Calculated properties

1. BLiO2 (space group P21, No. 4): r2SCAN density 2.21 g/cm3, energy relative to competing phases 21 meV/atom, energy of cohesion 5.90 eV atom⁻¹ [experiment: BLiO2 (P21/c): density = 2.18 g/cm³]
2. Lu2SbO3Br3 (space group C2/m): r2SCAN+D4 density 6.99 g/cm3, energy relative to competing phases 35 meV/atom
3. BiF3 (space group Pnma, No. 62): r2SCAN+D4 formation energy per atom -2.65 eV atom⁻¹ [experiment: formation enthalpy = -899.6 kJ/mol (solution calorimetry)]
4. F6Li2Pb (space group P-31m, No. 162): the RPA on formation and cohesion (on PBE's orbitals) E_f (RPA) -2.49 eV atom⁻¹, atomisation energy per atom within the random phase approximation (RPA) 3.56 eV atom⁻¹
5. Ba2O9Ra2Ta2 (space group P63/mmc, No. 194): r2SCAN calculated band gap 4.13 eV
6. Na3Fe2PdO6 (space group C2/m): r2SCAN+U magnetic moment per atom 0.00 μ_B/atom
7. Hg4O4S (space group C2/c, No. 15): r2SCAN formation energy per atom -0.81 eV atom⁻¹
8. CaMg2GaN3 (space group P63mc): r2SCAN formation energy per atom -0.88 eV atom⁻¹
9. YCd3 (space group Fm-3m): r2SCAN mean atomic volume 22.7 Å^3/atom [experiment: volume = 25.45 Å³/atom (diffraction)]
10. blossite (Cu2O7V2): a study of an altermagnet's splitting in HSE06 (with r2SCAN+U's k-mesh correction) (remark: from a coarse k-mesh) HSE06-calculated average altermagnetic (AM) splitting of opposite-spin bands 0.016 eV
11. AsFeO4 (space group P21/c, No. 14): r2SCAN+U site magnetic moment (max.) 3.99 μB, magnetisation μ0M 0.00 T, E(lowest non-FM order) − E(FM) -70 meV per magnetic atom
12. HgBe2CrF6 (space group C2/m): r2SCAN+U mean atomic volume 14.8 Å^3/atom
13. CuIn3Ni2Th3 (space group P-62m, No. 189): r2SCAN shear modulus μ 45 GPa, Young's modulus 117 GPa
14. B2FeMoTc (space group Cmmm, No. 65), double counting: fixed, kelvin: 600: PBEsol+DMFT at 600 K with a fixed double counting magnetic-ion share of the DMFT DOS at the gap edge where that share is smaller (0 if gapless or if a wide band sets the gap) 0.0 %
15. LaS4Sc2 (space group Cmcm, No. 63): r2SCAN+rVV10 magnetic moment per atom 0.00 μ_B/atom
16. Ca3F3N (space group Pm-3m, No. 221): r2SCAN incompressibility 82 GPa
17. ordered In0.8Ga0.2P (space group I-4, No. 82): r2SCAN density 4.63 g/cm3, energy relative to competing phases 8 meV/atom, energy of cohesion 3.34 eV atom⁻¹
18. Ga2HHo3Mg3Rh (space group Amm2, No. 38): r2SCAN mean atomic volume 19.5 Å^3/atom
19. Ag4GdIn (space group P63mc, No. 186): r2SCAN formation energy per atom -0.23 eV atom⁻¹
20. CuNa2RbSe2 (space group I4/mmm, No. 139): HSE06 calculated lowest direct bandgap 3.19 eV
21. CH5PO (space group C2/m, No. 12): HSE06+D3 magnetic moment per atom 0.00 μ_B/atom
22. Ni2SnTm (space group Pnma, No. 62): r2SCAN density 9.57 g/cm3, energy relative to competing phases 83 meV/atom, DOS at the Fermi level 0.41 per eV per atom
23. Ge2Lu2Sc (space group P4/mbm, No. 127): r2SCAN formation energy per atom -0.86 eV atom⁻¹
24. O10Sm6 (space group C2/m, No. 12): r2SCAN mean atomic volume 14.5 Å^3/atom